Calculated properties

Compound; Space group; Case; Method; Remark; Result; measured
Al5Rh4Ni; P4/m; -; GGA-PBEsol; -; atomic volume 12.9 Å3/atom; -
SnInRhRu; F-43m; -; SOGGA11; -; enthalpy of formation -0.23 eV atom⁻¹; -
V2GaAlO8; Cm; -; HSE12; doubtful; hole effective mass (harmonic mean over directions) 2.085 m_0; -
Ti4Ni3; P6/mmm; -; GGA-PBEsol; -; "softest optical mode frequency at q = 0 (negative if unstable) 156.2 1/cm; ab-plane electron-phonon resistivity at 300 K 42.12 μΩ·cm; ρph(300 K) along c 28.97 μΩ·cm; EPC constant λ 0.457; electronic mean free path at T = 300 K 3.042 nm"; -
Al3In4P4Sb3; R3m; -; PET-MAD-S 1.6 (machine-learned potential); -; "softest optical mode frequency at q = 0 (negative if unstable) 25.69 1/cm; lattice thermal conductivity (κxx + κyy + κzz)/3 at 300 K 11.89 W/(m K); basal-plane (⊥ c) lattice thermal conductivity at T = 300 K 14.25 W/(m K); κL along the c axis at 300 K 7.173 W/(m K); average κL at 300 K (isotopically pure) 11.97 W/(m K)"; -
half-Heusler SnIrNb; -; -; GGA-PBEsol; -; calculated band-gap energy 0.62 eV; -
CsCl-type GaCo; -; -; LDA; without LO-TO splitting; ω_max(Γ) 251 1/cm; -
hexagonal cadmium sulphide; -; +2% uniaxial deformation along [0001], cell otherwise fixed; LC-ωPBE; -; calculated band-gap energy 6.96 eV; unstrained CdS (P63mc): band gap = 2.58 eV (at 1.3 K)
CdTi4C2P; P-6m2; -; r²SCAN; -; enthalpy of formation -0.90 eV atom⁻¹; -
Al2Se5; I4/m; -2% uniaxial strain parallel to [100]; r²SCAN; -; "elastic strain energy 1.639 meV/atom; applied uniaxial stress (σ > 0 for tension) -1.071 GPa"; -
titanium digermanide; I4/mmm; in the MoGe2 lattice; r²SCAN; without LO-TO splitting; ω_max(Γ) 245 1/cm; -
PtCuTiMg; F-43m; -; OFR2; -; calculated band-gap energy 0.00 eV; -
Y2SeS2; C2/c; -; PET-OMat-S (machine-learned potential); -; enthalpy of formation -2.03 eV atom⁻¹; -
PtV4; R-3m; -; rev-vdW-DF2; -; near-Fermi-level density of states (DOS, window half-width ≈ 0.2 eV) 1.040 states/eV per atom; -
Al6Pt3Nb2Ta; Cmmm; -; r²SCAN; -; mean interatomic distance between tantalum and its 12 nearest neighbouring atoms 2.878 Å; -
CuPtTi4; P4/mmm; in the Ti4PtAg lattice; GGA-PBEsol; -; near-Fermi-level density of states (DOS, window half-width ≈ 0.2 eV) 0.728 states/eV per atom; -
CuLaSb; P63/mmc; -; r²SCAN; -; atomic volume 24.8 Å3/atom; -
MoNi3; Pmmm; -; HSE; -; softest optical mode frequency at q = 0 (negative if unstable) 119.9 1/cm; -
Ir3Ru3MoTi; P4mm; -; revTPSS; -; calculated band-gap energy 0.00 eV; -
Hf2S; P63/mmc; +1.5% biaxial strain in the (0001) plane; GGA-PBEsol; -; softest optical mode frequency at q = 0 (negative if unstable) 76.37 1/cm; -
HfTiSSe3; P3m1; -; HSE12; -; calculated band-gap energy 0.65 eV; -
Ca2BaPAs; P4mm; -; GGA-PBEsol; -; atomic volume 35.0 Å3/atom; -
chalcopyrite zinc tin arsenide; I-42d; -2.4% uniaxial deformation along [001], cell otherwise fixed; r²SCAN; -; "elastic strain energy 4.362 meV/atom; applied uniaxial stress (σ > 0 for tension) -2.345 GPa"; -
Fe5W3; P4/mmm; 3 GPa; EAM (force field); -; softest optical mode frequency at q = 0 (negative if unstable) 77.64 1/cm; -